First-principles data

MnPd2Li in Fm-3m by r²SCAN -> density of states within about 0.2 eV of the Fermi energy 0.221 states/eV per atom, average Fermi velocity 9.180 10⁵ m/s, DOS spin polarization near EF -4.65 %, highest spin magnetic moment among all atomic sites 4.050 Bohr magnetons
C4H4Cl2HgN2O in P2_1/c, #14, external pressure of 3 GPa by rVV10 -> mean atomic volume 11.7 Å³/atom; vs measured: C4H4Cl2HgN2O (P21/c) at ambient pressure: volume 13.60 Å³/atom (295 K, diffraction)
Sr2PbO4 (strontium orthoplumbate) in Cmce, #64 by GGA-PBEsol -> ω_max(Γ) of the simulation cell 620.3 cm-1
AlCoRuZr in F-43m, #216 by HSE (remark: doubtful: the cell isn't fully relaxed) -> formation energy per atom -0.69 eV per atom
NbHfBa2O6 in Fm-3m, #225, under biaxial strain of +1% in the (111) plane by TASK -> density of states within about 0.2 eV of the Fermi energy 0.254 states/eV per atom
AlGa3La12 in P4/mmm, #123 by HSE12+SOC -> calculated energy gap 0.00 eV
BiSn3Cu4Ba2 in P-4m2, #115 by GGA-PBEsol -> density of states within about 0.2 eV of the Fermi energy 0.463 states/eV per atom
Cu3MnTi4 in P4/mmm, #123 by MACE-MPA-0 (machine-learned potential) -> B0 124 GPa
FeBe5 in F-43m, #216, under uniaxial strain of +3% in the [001] direction, other dimensions fixed by TM -> magnetization M 0.27 Bohr magnetons per atom
Nb5Pt2 in I4/mmm by r²SCAN -> calculated energy gap 0.00 eV
Co4TiGe3 in I4/mmm, #139 by r²SCAN -> magnetization M 0.48 Bohr magnetons per atom
Pt6MnLi5 in Immm, #71, AFM, alternating (110) planes by GGA-PBEsol -> magnetization M 0.00 Bohr magnetons per atom
cubic potassium fluorogermanate by TPSSh -> calculated minimum vertical band gap 8.006 eV
Ga3Mg in Pm-3m, #221 by r²SCAN (remark: without LO-TO splitting) -> ω_max(Γ) 230 cm-1
PdNi3B2 in Fmm2, +1% uniaxial strain along [100] by MACE-MPA-0 (machine-learned potential) -> mean atomic volume 9.7 Å³/atom
Sn2CuNi in P2_1/m, #11 by GGA-PBEsol -> softest optical mode frequency at q = 0 (negative if unstable) 72.46 cm-1